First-principles data

plumbous oxide [Pnma] by GLLB-SC => calculated smallest direct gap 3.515 eV [measured: PbO (P4/nmm): smallest direct gap 2.84 eV (300 K, optical absorption)]
Ga4AlBN6 [R3], at 4 GPa by DD-PBE0+SOC => calculated smallest direct gap 4.501 eV